## KDP-type ammonium dihydrogen arsenate
B3LYP results
volume: 10.0 A^3/atom
lab value: volume = 9.53 Å³/atom (diffraction)

## rocksalt neodymium nitride
MS2 results
E_form: -1.41 eV atom⁻¹
lab value: formation enthalpy = -73 kcal/mol (NaCl type)